ReTc5Sn2As12 in Fmm2, No. 42 / r²SCAN+rVV10 / static dielectric constant: 37
orthorhombic tin dichloride in Pnma, No. 62 / r²SCAN / static dielectric constant: 62
ordered Rb0.25Na0.75MgF3 in R3, No. 146 / r²SCAN / static dielectric constant: 10
KBF4 in I41/amd / r²SCAN+rVV10 / static dielectric constant: 4
K2TlCl3 in C2/m, No. 12 / r²SCAN+rVV10 / static dielectric constant: 15
calcium metaphosphate in C2/c, No. 15 / r²SCAN / static dielectric constant: 5
K2Li2Be3F10 in P21212, No. 18 / r²SCAN+rVV10 / static dielectric constant: 4
K3OCl in Pnma, No. 62 / r²SCAN+rVV10 / static dielectric constant: 9
PbHgSeCl2 in Cmcm, No. 63 / r²SCAN / static dielectric constant: 30
BaNd2PtO5 in P4/mbm / r²SCAN / static dielectric constant: 24
K2Be2O3 in P-1, No. 2 / r²SCAN / static dielectric constant: 8
magnesium indium telluride in I-4, No. 82 / r²SCAN / static dielectric constant: 10
lithium bisulfide in Cc, No. 9 / r²SCAN / static dielectric constant: 5
stibioclaudetite (SbAsO3) / r²SCAN+D4 / static dielectric constant: 9
Rb2LiCl3 in P4/nmm / r²SCAN+rVV10 / static dielectric constant: 16
Al(N3)Cl2 in C2/m, No. 12 / r²SCAN+rVV10 / static dielectric constant: 5
tellurium(IV) oxide in P21/c, No. 14 / PBEsol / static dielectric constant: 22; vs lab value: TeO2 (P41212): static permittivity = 23.4 (single crystal, 298 K)
Na3ScGe2O7 in Pnma, No. 62 / r²SCAN / static dielectric constant: 10
YBiO2Se in I4mm / r²SCAN / static dielectric constant: 40
LiCu5Be(BF4)F12 in P1, No. 1 / PBEsol+U / static dielectric constant: 6
Pb2SeI2 in R-3m, No. 166 / r²SCAN+rVV10 / static dielectric constant: 35
Li4(CN2)F2 in Pmna / HSE06 / static dielectric constant: 5
ZnSc2Se4 in Pnma, No. 62 / r²SCAN / static dielectric constant: 19
barium zinc orthosilicate in I-4, No. 82 / r²SCAN / static dielectric constant: 9
Cs2NaSc3Hf2S10 in Cm, No. 8 / r²SCAN+rVV10 / static dielectric constant: 14
ordered CaHf0.5Ti0.5O3 in P21/c, No. 14 / r²SCAN / static dielectric constant: 50
Be2B3P7O24 in P2 / r²SCAN+rVV10 / static dielectric constant: 5
lithium metatitanate in Pmmn, No. 59 / HSE06 / static dielectric constant: 39; vs lab value: Li2TiO3 (rock salt superstructure, C2/c): static permittivity = 22 (ceramic, at microwave frequency)
hexagonal InGaO3 / r²SCAN+rVV10 / static dielectric constant: 12
BaH2TeO2F4 in Pmn21, No. 31 / r²SCAN / static dielectric constant: 10
BaSnGe3O9 in P-6c2, No. 188 / r²SCAN / static dielectric constant: 9; vs lab value: static permittivity = 8.53 (powder, microwave measurement at 14.41 GHz)
ordered In0.25Al0.75As in P-43m, No. 215 / r²SCAN+rVV10 / static dielectric constant: 11